- N2S5O7 (space group P1), non-spin-polarized: r2SCAN+D4 calculated lowest direct bandgap 2.41 eV
- Pb(PF6)2 (space group P-4m2): HSE06 calculated lowest direct bandgap 8.26 eV
- CaCeV2O8 (space group I-4m2): r2SCAN magnetic moment 0.00 μ_B/atom
- EuPtTlSn (space group Cmc21): r2SCAN D_calc 11.44 g/cm^3, E_hull (compound itself excluded from the hull) 72 meV atom⁻¹, atomisation energy per atom 3.99 eV atom⁻¹, electronic density of states at the Fermi level N(EF) 0.53 per eV per atom
- Ba4Lu2Ti2O11 (space group R-3m): HSE06 magnetic moment 0.00 μ_B/atom
- RbVO3 (space group Pbcm): PBE calculated lowest direct bandgap 3.05 eV; vs observed: band gap = 3.1 eV (powder, 295 K, diffuse reflectance)
- Rb2PtSe2 (space group Immm): r2SCAN+rVV10 modulus of rigidity (G) 18 GPa, E 45 GPa
- Sr2PH (space group R-3m): r2SCAN enthalpy of formation -0.96 eV atom⁻¹
- Li2NdTe2 (space group P-3m1): r2SCAN (remark: 4f moments left out) magnetic moment 0.00 μ_B/atom
- RaBiO2Br (space group C2/m): HSE06 calculated band-gap energy 4.60 eV
- GeI2 (space group P63mc): HSE06 calculated lowest direct bandgap 2.68 eV; vs observed: GeI2 (P-3m1): band gap = 2.59 eV (optical measurement)
- LaBiSb4 (space group P21/m), compare: mixture: RPBE DFT-RPBE band gap energy Eg 0.00 eV
- DyOsB2 (space group Pnma): PBE modulus of rigidity (G) 128 GPa, E 320 GPa
- Na2RhP (space group P4/nmm): r2SCAN volume 23.3 Å³/atom
- TaCoGe (space group Pnma): r2SCAN modulus of rigidity (G) 115.9 GPa, E 298 GPa
- LiYS2 (space group C2/m): HSE06 volume 20.3 Å³/atom
- SnGe2As3 (space group C2/m): optB86b-vdW volume 25.3 Å³/atom
- Sr2BiRhO6 (space group P21/c): r2SCAN enthalpy of formation -1.90 eV atom⁻¹
- Ca2Fe3As4 (space group P2/c): r2SCAN D_calc 5.28 g/cm^3, atomisation energy per atom 3.90 eV atom⁻¹, electronic density of states at the Fermi level N(EF) 0.31 per eV per atom
- Nd3Cu3Sb4 (space group I-43d): r2SCAN+rVV10 (remark: 4f moments left out) magnetic moment 0.00 μ_B/atom
- anti-K2NiF4-type Ca4Sb2O: r2SCAN+rVV10 magnetic moment 0.00 μ_B/atom
- Hf2Ti3Nb3Ge2 (space group I-4m2): r2SCAN enthalpy of formation -0.39 eV atom⁻¹
- Na2AuH3 (space group Immm): r2SCAN enthalpy of formation -0.15 eV atom⁻¹
- PbLuAgF6 (space group P-3): PBE0 volume 14.0 Å³/atom